Simulation summary

formula	space group	case	theory	remark	result	measured
RhIrMg4Ge2	P-6m2	-	DFT-r2SCAN	-	phonon-limited in-plane resistivity ρab at room temperature 8.253 μΩ cm; dimensionless electron–phonon coupling λel-ph 0.260; electron mean free path at room temperature 14.34 nm	-
PbMg2GeAs4	I-4	-	MACE-MPA-0 (machine-learned potential)	without LO-TO splitting	highest phonon wavenumber at q = 0 (without LO–TO splitting) 294 cm⁻¹	-
HgPd3	I4/mmm	-	vdW-DF	-	lowest zone-center optical phonon frequency (negative if imaginary) 99.43 cm⁻¹	-
zinc-blende GaSb	F-43m	at 2 GPa	PET-OMAD-S (machine-learned potential)	-	GH 26.17 GPa; VRH Young's modulus 68.15 GPa; elastic modulus C11 79.55 GPa; elastic modulus C12 46.24 GPa; elastic modulus C44 35.44 GPa; Poisson's ratio νH in the Hill approximation 0.302	GaSb (F-43m) at ambient pressure: shear modulus 34.2 GPa (isotropic average of measured elastic constants), C11 88.38 GPa, Poisson's ratio 0.248 (isotropic average of measured elastic constants); GaSb (cubic, F-43m) at ambient pressure: C12 40.33 GPa (single crystal, 298 K), C44 43.2 GPa; GaSb (zincblende, F-43m) at ambient pressure: Young's modulus 88 GPa (isotropic polycrystal average)
Sr2TlKBr6	R3	-	PET-MAD-S 1.6 (machine-learned potential)	-	elastic modulus C44 8.67 GPa; Poisson's ratio νH in the Hill approximation 0.357; longitudinal wave speed cL in a polycrystal 2.657 km s⁻¹; vt (polycrystal) 1.254 km s⁻¹; Debye characteristic temperature from elastic data 123.7 K	-
Cu4ZrIn	F-43m	-	DFT-r2SCAN	-	atomic volume 14.5 Å³/atom	-
Ca2PdPtH8	C2/m	-	TPSS	-	E_form -0.36 eV atom⁻¹	-
Hf3N2O3	Cmcm	on the lattice of Ti3N2O3	DFT-HSE06	-	calculated direct band gap 4.654 eV	-
ZnAgLaSb2	P3m1	-	DFT-r2SCAN	-	calculated direct band gap 0.291 eV	-
HfRuSb	F-43m	-	DFT (LDA)	-	atomic volume 19.9 Å³/atom	-
B4Se4ClF3	Amm2	-	rVV10	-	E_form -1.05 eV atom⁻¹	-
ordered In0.5Ga0.5I3	C2	cell parameters taken from InGaAt6	HSE06+D3(BJ)	-	calculated direct band gap 2.286 eV	-
VSi	P213	-	SCAN	-	E_form -0.43 eV atom⁻¹	-
TiHfMg2N4	P2/m	-	PET-OMAD-S (machine-learned potential)	-	lowest zone-center optical phonon frequency (negative if imaginary) -117.8 cm⁻¹	-
IrRuLaB2	I-4m2	cell parameters taken from LaRuCoB2	DFT-PBEsol	-	density of states N(E) averaged over approximately EF ± 0.2 eV 0.485 states/eV per atom; intraband plasma frequency ωp (isotropic average) 4.638 eV; ħω_p,ab 4.718 eV; c-axis Drude plasma frequency 4.474 eV; direction-averaged ρλ 11.97 10⁻¹⁶ Ω m²; ρ0λ within the basal plane 11.61 10⁻¹⁶ Ω m²	-
RhNaRb2I4Br2	C2/m	under 2 GPa	DFT-PBEsol	doubtful	static dielectric constant 10.2	-